| Crystal | Space group | System | Functional | Remark | Result | expt. |
|---|---|---|---|---|---|---|
| Gd3FeCo | C2/m, No. 12 | - | PBE+U | - | average volume per atom 23.8 Å3/atom | - |
| Ba2ZrTiO6 | Fm-3m | - | r²SCAN | doubtful: it includes the strain energy of another functional's geometry | ΔHf -3.52 eV per atom | - |
| AlBN2 | P3m1, No. 156 | (0001) in-plane biaxial strain of -1.2% | LDA | - | average volume per atom 7.9 Å3/atom | - |
| WTi3O8 | C2/m, No. 12 | (001) in-plane biaxial strain of +2% | PET-OMat-S (machine-learned potential) | - | average volume per atom 11.3 Å3/atom | - |
| Sr2HfZrO6 | C2/m, No. 12 | - | optB88-vdW | - | CBM effective mass 0.63 m_0 | - |
| In4Ga2P3As3 | Cm, No. 8 | - | GGA-PBE | - | CBM effective mass 0.04 m_0 | - |
| ZnNi3O4 | R-3m, No. 166 | (0001) in-plane biaxial strain of -2% | vdW-DF | - | calculated band gap 1.03 eV | - |
| GaAlO3 | R-3c, No. 167 | - | PBE+D3(BJ) | doubtful: it includes the strain energy of another functional's geometry | ΔHf -2.40 eV per atom | - |
| MgPbSSe | R3m, No. 160 | - | LDA | without LO-TO splitting | highest Γ-point phonon frequency 241 1/cm | - |
| alpha-Si3N4 | P31c, No. 159 | ε = -1.5% along [0001], all other strain components zero | GGA-PBEsol | - | average nearest-neighbour interatomic distance 1.723 Å; minimum distance from Si to its nearest neighbors 1.716 Å; longest Si bond length in the first coordination shell 1.743 Å | - |
| BaH2 | Fm-3m | - | LDA | - | mean electronic dielectric constant ε∞ 4.036 | - |
| MgZnSiGeO6 | R3, No. 146 | uniaxially strained by -0.5% along [0001] | PET-OMat-S (machine-learned potential) | - | average volume per atom 9.7 Å3/atom | - |
| cubic perovskite PbSnO3 | Pm-3m | - | GGA-PBEsol | - | average volume per atom 13.5 Å3/atom | PbSnO3 (Fd-3m): volume = 15.39 Å³/atom (diffraction) |
| NbV4C3 | P63/mmc, No. 194 | at 5 GPa | GGA-PBEsol | - | calculated band gap 0.00 eV | - |
| HfZrSiGeO8 | I-4m2, No. 119 | (001) in-plane biaxial strain of +3.6% | PET-MAD-S 1.6 (machine-learned potential) | - | elastic strain energy 31.43 meV/atom; mean biaxial stress (tension positive) 11.35 GPa | - |
| Ru3Ir | Pmm2, No. 25 | (010) in-plane biaxial strain of -1.5% | LDA (VWN) | - | calculated band gap 0.00 eV | - |
| B2 RuAl | Pm-3m | - | WC | - | electronic density of states near the Fermi level (within about 0.2 eV) 0.813 states/eV per atom; Fermi-surface average of vF 5.391 10⁵ m/s | - |
| Na2TaNbO6 | C2, No. 5 | - | r2SCAN+rVV10 | - | calculated min. direct gap 4.382 eV | - |
| SnGe13 | Cm, No. 8 | (010) in-plane biaxial strain of -2% | LDA | - | elastic strain energy 9.550 meV/atom; mean biaxial stress (tension positive) -3.479 GPa | - |
| W4S7Te | Cm, No. 8 | uniaxially strained by +1.6% along [100] | PBE+D3(BJ) | - | hole conductivity effective mass (directional harmonic mean) 0.721 m_0; elastic strain energy 3.003 meV/atom; σ (uniaxial, tension positive) 3.306 GPa | - |
| RbKH4N2 | Pm, No. 6 | uniaxially strained by -0.75% along [100] | LDA | - | lattice parameter along the a axis 4.520 Å; b-axis length 3.698 Å; unit-cell parameter c 6.102 Å; density 2.575 g/cc; average nearest-neighbour interatomic distance 1.464 Å; minimum distance from K to its nearest neighbors 2.750 Å | - |
| BaSrTi2O6 | Cm, No. 8 | under +3.6% shear between [100] and [010] | rigid-ion Morse (force field) | doubtful | elastic strain energy 2.721 meV/atom; shear component of the stress tensor 1.952 GPa | - |
| BaPbSr2Hf4O12 | I4/mmm, No. 139 | - | GGA-PBE | - | CBM effective mass 0.80 m_0 | - |
| HfZrAlN3 | P3m1, No. 156 | - | PET-OMat-S (machine-learned potential) | - | ΔHf -1.52 eV per atom | - |
| Co3NiV8 | Pm-3m, No. 221 | - | PET-OMat-S (machine-learned potential) | without LO-TO splitting | highest Γ-point phonon frequency 277 1/cm | - |
| cubic BaTiO3 | Pm-3m | +2% biaxial strain in the (111) plane, other dimensions held | GGA-PBE | - | hole conductivity effective mass (directional harmonic mean) 1.214 m_0; elastic strain energy 11.84 meV/atom; mean biaxial stress (tension positive) 7.348 GPa | - |
| TaCu | R-3m, No. 166 | - | PET-OMat-S (machine-learned potential) | - | Debye temperature from elastic constants 198.6 K | - |
| Zr2TaC3 | I4/mmm, No. 139 | - | LDA | - | calculated band gap 0.00 eV | - |
| MgHf | R-3m, No. 166 | - | GGA-PBEsol | - | average volume per atom 21.3 Å3/atom | - |
| WMoN3F3 | Cm, No. 8 | (100) in-plane biaxial strain of -1.2% | PET-OMat-S (machine-learned potential) | - | average volume per atom 15.7 Å3/atom | - |
| ReSTe | - | two-dimensional crystal | GGA-PBE | - | electronic density of states near the Fermi level (within about 0.2 eV) 0.741 states/eV per atom | - |
| D019 MgCd3 | P63/mmc, No. 194 | - | PET-OMat-S (machine-learned potential) | - | lowest optical phonon frequency at Γ (imaginary shown as negative) 52.97 1/cm | - |